Calculations on BiSbAlS4Br (Cm) (-2.4% biaxial strain in the (001) plane, other dimensions held) with MACE-MPA-0+D3(BJ) (machine-learned potential) (remark: without LO-TO splitting) yield a highest zone-center phonon frequency of 354 cm-1. With PBEsol, we obtain for AuCu (I41/amd) (remark: without LO-TO splitting) a highest zone-center phonon frequency of 181 cm-1. With r²SCAN, we obtain for GaAl₃SbAs₃ (No. 160) (remark: without LO-TO splitting) a highest zone-center phonon frequency of 370 cm-1. With r²SCAN, we obtain for the magnesium cadmium zinc telluride MgCdZn₂Te₄ (No. 160) (remark: without LO-TO splitting) a highest zone-center phonon frequency of 277 cm-1. With HSE06+D3(BJ), we obtain for In₂Ga₂SSe₃ (No. 6) (remark: without LO-TO splitting) a highest zone-center phonon frequency of 314 cm-1. Calculations on AlB2-type NbB2 (P6/mmm) (+3.6% shear strain between [11-20] and [0001]) with PBEsol (remark: without LO-TO splitting) yield a highest zone-center phonon frequency of 813 cm-1. Calculations on CaPdGa6 (P4/mmm) (on the lattice of CaPdAl6) with HSE06 (remark: without LO-TO splitting) yield a highest zone-center phonon frequency of 232 cm-1. With MACE-MPA-0 (machine-learned potential), we obtain for ZrSeH₂ (No. 160) (remark: without LO-TO splitting) a highest zone-center phonon frequency of 1143 cm-1. With r²SCAN, we obtain for the indium bismuth oxide InBiO₂ (No. 194) (under biaxial strain of -3.6% in the (11-20) plane) (remark: without LO-TO splitting) a highest zone-center phonon frequency of 578 cm-1. Calculations on intermetallic TaW₂ (No. 63) with PBEsol (remark: without LO-TO splitting) yield a highest zone-center phonon frequency of 214 cm-1. With MACE-MPA-0 (machine-learned potential), we obtain for SrCaAg₂Cu₂Si₄ (No. 21) (remark: without LO-TO splitting) a highest zone-center phonon frequency of 400 cm-1. With r²SCAN, we obtain for zirconium diantimonide (No. 140) (remark: without LO-TO splitting) a highest zone-center phonon frequency of 247 cm-1. Calculations on LaYMn₂Co₂P₄ (No. 21) with MACE-MPA-0 (machine-learned potential) (remark: without LO-TO splitting) yield a highest zone-center phonon frequency of 335 cm-1. With PET-MAD-S 1.6 (machine-learned potential), we obtain for the barium strontium copper arsenide BaSrCuAs₂ (No. 36) (remark: doubtful: it relaxed to a cell whose proportions differ from the given one's by over 8%; without LO-TO splitting) a highest zone-center phonon frequency of 211 cm-1. Calculations on BaNi3 (R-3m) (+2% uniaxial strain along [0001], other dimensions held) with PBEsol (remark: without LO-TO splitting) yield a highest zone-center phonon frequency of 272 cm-1. Calculations on SnGeSSe₃ (No. 156) with r²SCAN+D3(BJ) (remark: without LO-TO splitting) yield a highest zone-center phonon frequency of 338 cm-1. Calculations on the cadmium yttrium lead oxide CdY₂PbO₆ (No. 146) (at the lattice parameters of CdBi₂PbO₆) with r²SCAN (remark: without LO-TO splitting) yield a highest zone-center phonon frequency of 520 cm-1. With PBEsol, we obtain for intermetallic Sc₂ZrZn (No. 123) (remark: without LO-TO splitting) a highest zone-center phonon frequency of 208 cm-1. With PBEsol, we obtain for lead scandium niobate (No. 123) (remark: without LO-TO splitting) a highest zone-center phonon frequency of 744 cm-1. Calculations on intermetallic Ti₃Ru (No. 71) (under biaxial strain of +1% in the (001) plane) with PET-MAD-S 1.6 (machine-learned potential) (remark: without LO-TO splitting) yield a highest zone-center phonon frequency of 277 cm-1. With r²SCAN, we obtain for Hg₂Zn₃Se₄Te (No. 160) (under biaxial strain of +0.5% in the (0001) plane) (remark: without LO-TO splitting) a highest zone-center phonon frequency of 228 cm-1. Calculations on 21R-silicon carbide (uniaxial ε_[1-100] = +3.6%, ε⊥ = 0) with r²SCAN (remark: without LO-TO splitting) yield a highest zone-center phonon frequency of 939 cm-1. In experiments on unstrained SiC (3-layer polytype, F-43m), the highest zone-centre phonon is 795 cm⁻¹ (Raman). Calculations on D022 NbPd₃ (No. 139) with PET-MAD-S 1.6 (machine-learned potential) (remark: without LO-TO splitting) yield a highest zone-center phonon frequency of 205 cm-1. Calculations on the hafnium titanium niobium nitride HfTiNbN₃ (No. 107) (under 1.5 GPa) with r²SCAN (remark: without LO-TO splitting) yield a highest zone-center phonon frequency of 658 cm-1.